Simulation summary

[SG4] SSeTe2Zn4 (Cm), -0.8% strain applied along the [001] axis: computed lowest direct bandgap = 0.924 eV
[r2SCAN+D4] elemental nitrogen (R-3c), shear strain of +2.4% between the [1-100] and [11-20] directions: computed lowest direct bandgap = 7.773 eV [measured: N2 (Pa-3): optical gap = 8.5 eV (film, 6 K, VUV absorption)]
[HSE06] Al2As3Ga2P (P3m1), +1% strain applied along the [0001] axis: computed lowest direct bandgap = 1.905 eV, mh* (harmonic average over directions) = 0.231 m_e, energy difference ΔE with respect to the unstrained lattice = 1.063 meV per atom, stress along the uniaxial loading direction (positive for tension) = 1.524 GPa
[HISS] hexagonal strontium nickelate, -1.5% strain applied along the [1-100] axis: computed lowest direct bandgap = 3.847 eV
[HSE06+D3] C14H16Cl2N2O6 (P-1), pressure: 0.5 GPa: computed lowest direct bandgap = 2.537 eV
[HSE06] Br2ClK3 (P-3m1): computed lowest direct bandgap = 5.617 eV, G_VRH = 8.46 GPa, E_VRH = 21.40 GPa, elastic stiffness coefficient c11 = 25.68 GPa, elastic stiffness coefficient c12 = 8.46 GPa, elastic stiffness coefficient c13 = 11.21 GPa
[HSE06] B-type scandium sesquioxide, pressure: 6 GPa: computed lowest direct bandgap = 5.626 eV [measured: Sc2O3 (Ia-3) at ambient pressure: band gap = 6.0 eV (approximate)]
[PBE0] C26H8Br2F14N2O4 (P-1), pressure: 0.5 GPa: computed lowest direct bandgap = 3.246 eV